Computed values

Q: What does optB86b-vdW give for hexagonal TaMoSe$_4$ (P-6m2, hexagonal)?
A: The volume is 21.2 Å³ per atom.

Task: estimate the r2SCAN meta-GGA result for tetragonal Ni$_2$PdSi (P4/mmm, tetragonal).
Answer: volume 11.7 Å³ per atom

Q: What does r²SCAN+rVV10 give for CuBCl4 (P-42c)?
A: The volume is 20.9 Å³ per atom.

Task: estimate the r2SCAN meta-GGA result for tetragonal Zr$_2$TiSi$_2$ (P4/mbm, tetragonal).
Answer: volume 17.8 Å³ per atom

Q: What does r2SCAN meta-GGA give for tetragonal LaFeRhSi$_2$ (P4/nmm, tetragonal)?
A: The volume is 17.4 Å³ per atom.

Task: estimate the r2SCAN meta-GGA result for B-Ta2O5 (C2/c).
Answer: volume 12.0 Å³ per atom
Experimentally, Ta2O5 (Pmmm) has a volume of 12.73 Å³/atom (diffraction).

Q: What does r2SCAN meta-GGA give for antiperovskite Sm$_3$InN?
A: The volume is 24.1 Å³ per atom.
As measured, it has a volume of 23.64 Å³/atom (diffraction).

Task: estimate the r2SCAN meta-GGA result for tetradymite-type Hf$_2$PTe$_2$ (R-3m, rhombohedral).
Answer: volume 25.8 Å³ per atom

Task: estimate the r2SCAN meta-GGA result for tetragonal Ta$_4$Nb$_4$W (I4/mmm, tetragonal).
Answer: volume 17.7 Å³ per atom

Q: What does r2SCAN meta-GGA give for ThUC2 (R-3m)?
A: The volume is 16.9 Å³ per atom.

Q: What does HSE06 hybrid DFT give for tetragonal Mg$_2$SnGeP$_4$ (I-4, tetragonal)?
A: The volume is 23.5 Å³ per atom.

Q: What does HSE06 hybrid DFT give for rhombohedral Lu6MoO12 (R-3)?
A: The volume is 12.8 Å³ per atom.